Simulation summary

Cr3NbHf2N6 (P3m1) (at 7.5 GPa) was studied in HSE06 hybrid DFT, where its magnetic moment per atom equals 0.6 μB/atom.
Within r2SCAN meta-GGA, cubic MoCl₃ (No. 221) (pressure: 0.5 GPa) is found to have a calculated band gap of 0.0 eV.
Experimentally, NiYb2BaO5 (Immm) has a = 3.745, b = 5.707, c = 11.04 Å (diffraction, on the paper's own axes). Within HSE06 hybrid DFT, orthorhombic NiYb₂BaO₅ (No. 71) (under uniaxial strain of +0.75% in the [001] direction) is found to have a unit-cell edge length a of 3.719 Å, a lattice constant b of 5.651 Å, a c lattice constant of 11.21 Å, a density of 8.769 g/cm³, an average nearest-neighbor distance ⟨dNN⟩ of 2.182 Å and a shortest Ni–neighbor distance in the first coordination shell of 1.859 Å.
As measured, SrCoO2.5 (Ima2) has an ordered moment of 3.12 μB (for Co, give or take 0.13, the larger of two, on the octahedral site, at 10 K, by neutron diffraction, on a powder). tetragonal Co₂Sr₂O₅ (No. 123) was studied in r2SCAN meta-GGA, where its average DOS within approximately ±0.2 eV of the Fermi level equals 0.706 states/eV per atom, its spin polarisation near the Fermi level equals -77.06 % and its maximum spin magnetic moment on a single atom equals 2.619 μ_B.